DFT results

At the N12 level, the point defect Pb_{As} (5-fold site) in Ba2Ag4SbAs3 (space group C222) (site fraction 1/9) shows a mean density of states in a window of roughly ±0.4 eV centred on EF of 0.348 states/eV per atom. At the DFT (PBEsol) level, YNiSiN(100) (space group P4/nmm) (5.4 Å slab) shows a γ_surf of 1.9 J m-2. At the r²SCAN+SOC level, Pt10PbGeP2 (space group I4/mmm) shows a mean density of states in a window of roughly ±0.4 eV centred on EF of 0.395 states/eV per atom. At the r²SCAN+SOC level, Nb2IrAl3(10-10) (space group P63/mmc) (13.4 Å slab) shows a work function Φ of 3.9 eV. At the hybrid DFT (HSE06) level, Ca2AsH(100) (space group P4/nmm) (8.7 Å slab) shows a calculated energy band gap of 2.0 eV. According to DFT (PBEsol), a (100) film of SrInAlTe4 (about 12 Å thick (on the ordered crystal's own axes)) has a calculated energy band gap of 1.1 eV. According to DFT (r2SCAN), a thin (110)-oriented layer of Na2LiCoH6 (t ≈ 7 Å, outermost H atoms replaced with Cl) (remark: doubtful: the cell's symmetry or starting geometry may have kept it from a lower structure) has a mean density of states in a window of roughly ±0.2 eV centred on EF of 0.237 states/eV per atom. At the r²SCAN-L level, Bi substituting for Nb in NbIr (space group P4/mmm) (1 in 16) (remark: doubtful: it includes the strain energy of another functional's geometry) shows a substitutional energy of 2.2 eV. According to r²SCAN+D3(BJ)+SOC, the point defect As_{S} in SiSSe (space group C2/m) (25% As substitution) has a net magnetic moment of the simulation cell (spin only) of 0.997 μ_B, a largest single-site spin moment (m_max) of 0.366 μ_B and a magnitude of the largest atomic orbital magnetic moment of 0.001 μ_B. According to N12, Sc2IrPt(110) (space group P4/mmm) (4.5 Å slab) (remark: doubtful) has a mean density of states in a window of roughly ±0.2 eV centred on EF of 0.665 states/eV per atom. At the DFT (r2SCAN) level, Ta2VW3 (space group P4/mmm) shows a unit-cell edge length a of 3.180 Å, a lattice constant c of 9.521 Å, a calculated density of 16.64 g/cc, an average nearest-neighbor distance of 2.735 Å and a minimum interatomic distance of 2.698 Å. According to DFT (PBEsol), Sr2CeO4(010) (space group Pbam) (10.3 Å slab) has a γ_surf of 0.9 J m-2. According to PET-OMAD-S (machine-learned potential), Hf2In4Ga (space group P4/mbm) has a wavenumber of the lowest-lying optical phonon at the Brillouin zone centre (negative if imaginary) of 52.49 cm^-1. According to r²SCAN+rVV10, W4Mo(100) (space group I4/m) (3.5 Å slab) has a γ_surf of 3.9 J m-2. According to DFT (PBEsol), Mg2Zr2PdAuIn2 (space group P-4m2) has an optical reflectivity at a wavelength of 589 nm of 46.05 %, a real part of the complex refractive index at 589 nm of 3.125, a 589 nm extinction coefficient of 2.481, a real part of the complex refractive index at 193 nm of 1.161 and a 193 nm extinction coefficient of 2.506. At the DFT-LDA level, the point defect P_{Si} (site 2 of 3) in a sheet of Ge2Si3C5 (site fraction 1/12) shows a mean density of states in a window of roughly ±0.4 eV centred on EF of 0.111 states/eV per atom. According to HLE17, ScBN2(11-20) (space group P3m1) (4.6 Å slab) has an EA of 2.7 eV. At the hybrid DFT (HSE06) level, the neutral point defect V_{Cu} in Ba3Mg2Cu2Sb4 (space group P-3m1) (44-site supercell, all Δμ = 0 relative to the elemental phases) (remark: doubtful: it includes the strain energy of another functional's geometry) shows a ΔEf of 0.8 eV. According to DFT (PBEsol), the (001) surface of VW (space group P4/nmm) (12.2 Å film) has a mean density of states in a window of roughly ±0.2 eV centred on EF of 1.317 states/eV per atom. According to WC, the (100) surface of Li2PbGeSe4 (space group I-42m) (10.3 Å film) has an EA of 4.1 eV. At the DFT (PBEsol) level, NbAlC (space group P4/nmm) shows a volume per atom of 13 Å^3/atom. According to hybrid DFT (HSE06), CaCu4Zn4(101) (space group I4/m) (3.8 Å slab) has a work function Φ of 3.9 eV. At the DFT (PBEsol) level, Ba2In(010) (space group Pnma) (5.8 Å slab) shows a γ_surf of 0.4 J m-2. At the r²SCAN+SOC level, ZrIr(001) (space group Cmcm) (4.3 Å slab) (remark: doubtful: it includes the strain energy of another functional's geometry) shows a γ_surf of 1.9 J m-2. At the optB88-vdW level, NbWSe4 (space group Pmma) shows a volume per atom of 22 Å^3/atom. At the MACE-MPA-0 (machine-learned potential) level, FeCo3Ni3(0001) (space group P63/m) (10.0 Å slab) shows a γ_surf of 2.1 J m-2. According to DFT (r2SCAN), an isolated sheet of CoSb2O3Br2 (remark: not the ground state) has a unit-cell edge length a of 5.206 Å, a lattice constant b of 8.219 Å and a thickness between the outermost atoms of 5.960 Å. According to hybrid DFT (HSE06), CsYCdBr6(11-20) (space group P312) (10.7 Å slab) has an average nearest-neighbor distance of 2.791 Å, a vertical distance between the film's topmost and bottommost nuclei of 11.13 Å and a minimum interatomic distance of 2.529 Å. At the PBEsol+D3 level, a sheet of AsSe2 (space group C2/m) (5 layers) shows a valence band maximum below the vacuum level of 5.0 eV. At the DFT-LDA level, SnZnSSe (space group R3m) (remark: doubtful: it includes the strain energy of another functional's geometry) shows an E_form of -0.5 eV atom⁻¹. According to r²SCAN+rVV10, Ru3CoAl4(100) (space group I4/mmm) (8.3 Å slab) has a γ_surf of 2.7 J m-2. As measured, VPt3 (I4/mmm) has a volume of 14.36 Å³/atom (diffraction). At the DFT (PBEsol) level, D022 VPt3 (space group I4/mmm) shows a volume per atom of 14 Å^3/atom.